[DFT-LDA] hcp Ni: magnetic moment per atom = 0.6 Bohr magnetons per atom [experimental value: Ni (fcc, Fm-3m): saturation moment per atom 0.6 μB]
[DFT (PBE)] orthorhombic La9Mn8Fe2As10 (space group Immm): magnetic moment per atom = 1.0 Bohr magnetons per atom
[DFT (PBEsol)] tetragonal CoPd (space group P4/mmm): magnetic moment per atom = 1.1 Bohr magnetons per atom [experimental value: CoPd (phase not stated): saturation moment per atom 1.16 μB]
[DFT (PBEsol)] tetragonal BaTi2Sb2S (space group P4/mmm), uniaxially strained by +1.6% along [001]: magnetic moment per atom = 0.3 Bohr magnetons per atom
[DFT (r2SCAN)] monoclinic PtCo2Pd5 (space group Pm): magnetic moment per atom = 0.8 Bohr magnetons per atom
[DFT (r2SCAN)] MnNi (space group Amm2), +3% uniaxial strain along [010], other dimensions held: magnetic moment per atom = 0.0 Bohr magnetons per atom
[DFT (PBEsol)] orthorhombic Fe3Ni3AlSb (space group Amm2), +1.5% (001) biaxial strain: magnetic moment per atom = 0.8 Bohr magnetons per atom
[DFT (PBE)] orthorhombic MnS2 (space group Pnnm), uniaxial strain ∥ [100]: +1.5%, transverse dimensions constant: magnetic moment per atom = 0.0 Bohr magnetons per atom
[DFT (PBEsol)] tetragonal CrN (space group I4/mmm), -0.5% (001) biaxial strain: magnetic moment per atom = 0.0 Bohr magnetons per atom
[WC] orthorhombic MnFeNi2 (space group Pmmm) (remark: not the ground state): magnetic moment per atom = 1.2 Bohr magnetons per atom
[DFT (r2SCAN)] orthorhombic FePtPdNi (space group Pmmm), under 16 GPa: magnetic moment per atom = 1.2 Bohr magnetons per atom
[DFT-LDA] trigonal VSnHfSe6 (space group P3m1): magnetic moment per atom = 0.1 Bohr magnetons per atom
[DFT (r2SCAN)] L10 FePt, under 10 GPa: magnetic moment per atom = 1.7 Bohr magnetons per atom [experimental value: FePt (P4/mmm) at ambient pressure: net moment 1.7 μB/atom]
[DFT (PBE)] ζ-Mn2N (space group Pbcn), uniaxially strained by +1.2% along [001]: magnetic moment per atom = 1.4 Bohr magnetons per atom
[DFT (PBEsol)] rhombohedral Fe2BiAsO6 (space group R3), +2% (0001) biaxial strain: magnetic moment per atom = 0.6 Bohr magnetons per atom
[revTPSS] CoAg (space group P3m1): magnetic moment per atom = 0.9 Bohr magnetons per atom
[DFT (PBEsol)] trigonal NiIrCo (space group P3m1) (remark: doubtful): magnetic moment per atom = 0.0 Bohr magnetons per atom
[DFT (r2SCAN)] monoclinic MnCoSb2As2 (space group Pm), under 8 GPa: magnetic moment per atom = 0.3 Bohr magnetons per atom
[PBE+U] monoclinic Pb2CoAs2O8 (space group C2/m): magnetic moment per atom = 0.0 Bohr magnetons per atom
[PBE+U] cubic Ba2FeNbO6 (space group Fm-3m): magnetic moment per atom = 0.0 Bohr magnetons per atom
[DFT (PBE)] trigonal V7Ir3Pt18 (space group P-3m1): magnetic moment per atom = 0.2 Bohr magnetons per atom
[DFT-LDA] orthorhombic FeCoB2 (space group Amm2), uniaxially strained by +1% along [100]: magnetic moment per atom = 0.2 Bohr magnetons per atom
[DFT (PBE)] CoPd3Fe2 (space group Amm2): magnetic moment per atom = 1.5 Bohr magnetons per atom
[DFT-LDA] monoclinic VPtTe4 (space group P2/m), uniaxially strained by -2.4% along [100]: magnetic moment per atom = 0.3 Bohr magnetons per atom